First-principles data

Task: estimate the r2SCAN meta-GGA result for Nb substituting for Ti (site 1 of 3) in Ti3Ta4VC4 in P3m1 (1 in 12).
Answer: ΔE_sub 0.07 eV

Task: estimate the HSE06 hybrid DFT result for a substitutional chlorine impurity at the sulfur site (next to 4 Pb and 2 Sn) in Pb7SnS6Se2 in P2/m (1-in-12 replacement).
Answer: computed largest gap near E_F 0.659 eV and computed occupied-unoccupied gap 0.000 eV

Q: What does MS-PBEl give for a neutral vacancy on the gallium sublattice in TaMn4Ga in F-43m (24 atoms per supercell, pure elements as reference) (remark: doubtful: it includes the strain energy of another functional's geometry)?
A: The energy of formation is 3.48 eV.

Task: estimate the MS-B86bl result for the (11-20) surface of Mg4PtPdGe2 in P-6m2 (6.6 Å film) (remark: doubtful: it includes the strain energy of another functional's geometry).
Answer: surface energy σ 0.97 J m⁻²

Task: estimate the r2SCAN meta-GGA result for In substituting for Zn in SrAgZnSi2 in I-4m2 (1 in 5).
Answer: unit cell dimension a 4.350 angstrom, lattice parameter c 10.55 angstrom, mean distance between the dopant and its 4 nearest neighbours 2.713 angstrom and atomic volume change ΔΩ/Ω_0 2.064 %

Task: estimate the r2SCAN meta-GGA result for a neutral oxygen interstitial in Ti6Sn2O in P-3m1 (27-site supercell).
Answer: electronic density of states near the Fermi level (within about 0.4 eV) 0.776 states/eV per atom

Q: What does DFT (PBEsol) give for Sc6FeRu8Sn3 in P-31m (two widely spaced dopants)?
A: The electronic density of states near the Fermi level (within about 0.4 eV) is 0.763 states/eV per atom, the spin polarisation in the vicinity of the Fermi level is -21.65 %, the net μ_spin per cell is 4.337 Bohr magnetons and the largest on-site spin moment is 1.978 Bohr magnetons.

Task: estimate the DFT (PBEsol) result for a substitutional oxygen impurity at the boron site in AlB2 in P6/mmm (1-in-36 replacement) (remark: doubtful).
Answer: ΔE_sub -0.15 eV

Q: What does MS-PBEl give for a neutral Fe vacancy in Hf2FeIr in P4/mmm (32-atom cell, from the pure elements) (remark: doubtful: it includes the strain energy of another functional's geometry)?
A: The energy of formation is 1.17 eV.

Task: estimate the r2SCAN meta-GGA result for a (001) film of MgAs2 (approximately 8 Å thick, with P on the outermost As sites).
Answer: IP 4.68 eV

When Fe3Si (Fm-3m) is measured, the ordered moment is 1.2 μB (for Fe).
Task: estimate the WC result for D03 Fe3Si.
Answer: electronic density of states near the Fermi level (within about 0.4 eV) 0.938 states/eV per atom, spin polarisation in the vicinity of the Fermi level 25.68 % and largest on-site spin moment 2.367 Bohr magnetons

Task: estimate the r2SCAN meta-GGA result for AlGa3S2Se4 in P1.
Answer: K_0 34 GPa

Q: What does optB86b-vdW give for Ru2CuAl3 in P4/nmm (remark: doubtful: it includes the strain energy of another functional's geometry)?
A: The formation energy is -0.54 eV per atom.

Task: estimate the MEAM (force field) result for Ca3Mg4 in P63/m.
Answer: average volume per atom 29.8 Å³/atom

Task: estimate the r2SCAN+rVV10 result for a neutral Fe vacancy in α-FeSO4 in Cmcm (36-atom cell).
Answer: net μ_spin per cell 22 Bohr magnetons and largest on-site spin moment 3.864 Bohr magnetons

When TaSe2 (R3m) is measured, a = 3.437 Å (3R).
Task: estimate the r2SCAN+D3(BJ) result for 3R-TaSe2 in R3m.
Answer: unit cell dimension a 3.447 angstrom and lattice parameter c 19.30 angstrom

Q: What does r2SCAN+D3(BJ) give for a neutral vacancy on the antimony sublattice in AlSbSe4 in C2/m (36-site supercell)?
A: The mean radial displacement of the defect's first coordination shell (positive outward) is -0.506 angstrom and the displacement d_max of the most displaced host atom is 1.507 angstrom.

Task: estimate the r2SCAN meta-GGA result for TiNi in Immm.
Answer: electronic density of states near the Fermi level (within about 0.4 eV) 0.955 states/eV per atom

Q: What does DFT-LDA give for In2Te in P-3m1?
A: The electronic density of states near the Fermi level (within about 0.2 eV) is 0.350 states/eV per atom and the average v_F is 8.924 10⁵ m/s.

Task: estimate the PBEsol+D3(BJ) result for a sheet of InGeTe3 in P-31m (2 layers).
Answer: E_vac − E_CBM 4.57 eV

Task: estimate the HSE06 hybrid DFT result for a substitutional molybdenum impurity at the silver site in AgAlTe2 in I-42d (1-in-8 replacement) (remark: doubtful: it includes the strain energy of another functional's geometry).
Answer: ΔE_sub 2.67 eV

Q: What does DFT (PBEsol) give for LaAu4Ag2 in I4/mmm?
A: The electronic density of states near the Fermi level (within about 0.4 eV) is 0.488 states/eV per atom.

Q: What does HSE06 hybrid DFT give for a neutral yttrium antisite on the gallium site in YCu2Ga2 in I4/mmm (25-site supercell)?
A: The electronic density of states near the Fermi level (within about 0.4 eV) is 0.400 states/eV per atom.

Q: What does r2SCAN meta-GGA give for BaY2S3 in C2/m?
A: The average volume per atom is 24.2 Å³/atom.

Q: What does HSE06 hybrid DFT give for Sr2PbSnO6 in P21/c?
A: The computed E_gap is 2.38 eV.

Task: estimate the SOGGA result for a (10-10) slab of Zr3Pt2PdZn3 in P-62m (12.4-Å-thick slab).
Answer: electronic density of states near the Fermi level (within about 0.2 eV) 0.714 states/eV per atom

Task: estimate the HSE06 hybrid DFT result for Rb2P2MnS6 in P21/c.
Answer: largest on-site spin moment 4.595 Bohr magnetons

Task: estimate the rVV10 result for a sheet of Hf3Ti2S10 in C2/m (2 layers).
Answer: IP 6.30 eV

Task: estimate the HSE06 hybrid DFT result for a substitutional tungsten impurity at the zirconium site in ZrZn3 in P63/mmc (1-in-6 replacement).
Answer: electronic density of states near the Fermi level (within about 0.4 eV) 0.314 states/eV per atom

Task: estimate the AM05 result for TiHf5Zr3 in P-62m.
Answer: computed E_gap 0.00 eV

Q: What does DFT (PBEsol) give for a (11-20) slab of Rh3NiGa2 in P-3m1 (6.3-Å-thick slab)?
A: The total magnetic moment per atom is 0.23 μB per atom.

Task: estimate the DFT (PBEsol) result for a substitutional tin impurity at the aluminum site (site 1 of 2) in TiNbAl2 in I-4m2 (1-in-18 replacement).
Answer: electronic density of states near the Fermi level (within about 0.4 eV) 0.667 states/eV per atom